Calculations on rutile manganese dioxide with r2SCAN+U yield a stabilisation energy of the lowest-energy order found (collinear or non-collinear) with respect to the candidate's own magnetic order of 1.0 meV per magnetic atom, an energy gain of noncollinear order at fixed geometry of 1.2 meV per magnetic atom, an angle between the nearest non-collinear spins of 60 °, a noncollinear stabilization energy relative to the most stable collinear configuration of 1.0 meV per magnetic atom, a stabilisation energy of non-coplanar magnetic order with respect to the lowest-energy planar or collinear order of 0.0 meV per magnetic atom and an EFM − E_min (minimum over collinear and non-collinear orders) of 32 meV per magnetic atom. With r2SCAN+D4, we obtain for Sb2Te3 (space group Pmmn) a D_calc of 6.77 g/cm³ and a total DOS at the Fermi energy of 0.502 per eV per atom. When Sb2Te3 (R-3m) is measured, the density is 6.29 g/cm³ (solid at its melting point). Calculations on Ca12Ni2Sb3 (calcium nickel antimonide) (space group No. 139) with r²SCAN yield a magnetic moment per atom of 0.00 Bohr magnetons per atom. Calculations on Cl2 Cr1 Cs1 F1 (space group No. 140) with r2SCAN+rVV10 yield a magnetic moment per atom of 0.00 Bohr magnetons per atom. With r2SCAN+rVV10, we obtain for Fr2PdBr4 (francium palladium bromide) (space group No. 136) a magnetic moment per atom of 0.00 Bohr magnetons per atom. Calculations on Ti2Rh intermetallic (space group No. 139) with r²SCAN yield a bulk modulus of 174 GPa. Calculations on VF3 (space group P6/mmm) with r2SCAN+U yield a magnetic moment per atom of 0.00 Bohr magnetons per atom. With r2SCAN+U, we obtain for LiBe2FeO4 (lithium beryllium iron oxide) (space group No. 24) a heat of formation of -2.36 eV atom⁻¹. With r2SCAN+rVV10, we obtain for Al1 F2 Fe1 O2 (space group No. 109) a D_calc of 4.17 g/cm³ and an atomization energy per atom of 5.45 eV atom⁻¹. Calculations on LaB4C2 (space group I4/mmm) with r²SCAN yield a heat of formation of -0.19 eV atom⁻¹. With r²SCAN, we obtain for Sr2Be2SbAs3 (space group Cm) a magnetic moment per atom of 0.00 Bohr magnetons per atom. Calculations on Cs2Cr7O16 (cesium chromium oxide) (space group No. 111) with r²SCAN yield a D_calc of 2.99 g/cm³ and an atomization energy per atom of 4.98 eV atom⁻¹. Calculations on copper disulfide (space group No. 113) with r2SCAN+rVV10 yield a D_calc of 3.91 g/cm³, a decomposition energy (negative if stable) of 59 meV per atom, an atomization energy per atom of 3.58 eV atom⁻¹ and a total DOS at the Fermi energy of 0.62 per eV per atom. Experimentally, CuS2 (pyrite type, Pa-3) has a density of 4.24 g/cm³. With r2SCAN+U, with Eu²⁺ and U = 5 eV, we obtain for B2 Eu1 H2 O3 (space group No. 185) a position of the lowest unoccupied 4f level (r2SCAN+U) of 11.9 eV and an uppermost filled 4f level position calculated with r2SCAN + Hubbard U of 1.4 eV. Calculations on V2Cl5F (space group Fdd2) (bands: r2scan, kelvin: 600) with r2SCAN+DMFT on the frontier bands at 600 K, paramagnetic yield a band gap in the paramagnetic state (frontier-band DMFT) of 3.2 eV, a long-time local moment mz (frontier-band DMFT, PM phase) of 2 μB and an instantaneous local magnetic moment along one axis from DMFT on the frontier bands of 2 μB. With HSEsol, we obtain for CsSn2Cl5 (cesium tin chloride) (space group No. 140) a volume per atom of 30.2 Å³/atom. As measured, it has a volume of 30.91 Å³/atom (diffraction). Calculations on Lu10MgMn12C18 (space group I-43m) with r²SCAN yield a magnetic moment per atom of 0.00 Bohr magnetons per atom. Calculations on ε-niobium nitride (space group No. 194) with GGA-PBE yield a volume per atom of 10.9 Å³/atom. Experiment gives NbN (Fm-3m) a volume of 10.47 Å³/atom (diffraction). Calculations on cesium dichloroiodide (space group No. 166) with r2SCAN+rVV10 yield a volume per atom of 34.3 Å³/atom. As measured, it has a volume of 35.27 Å³/atom (diffraction). With r²SCAN, we obtain for Ba2SbTe (space group C2/m) a D_calc of 5.16 g/cm³, a decomposition energy (negative if stable) of 37 meV per atom and an atomization energy per atom of 3.86 eV atom⁻¹. With r2SCAN+rVV10, we obtain for BaMn2Sb2 (barium manganese antimonide) (space group No. 139) a heat of formation of -0.74 eV atom⁻¹. Calculations on C5 O10 Rb4 (space group No. 38) with r²SCAN yield a D_calc of 2.99 g/cm³ and an atomization energy per atom of 5.25 eV atom⁻¹. Calculations on Ac1 Sb1 Te1 (space group No. 62) with r2SCAN+rVV10 yield an atomization energy per atom of 4.52 eV atom⁻¹. With HSE, we obtain for CuAlSe2 (space group P-42c) a computed band-gap energy of 2.07 eV. In experiments on CuAlSe2 (I-42d), the band gap is 2.6 eV.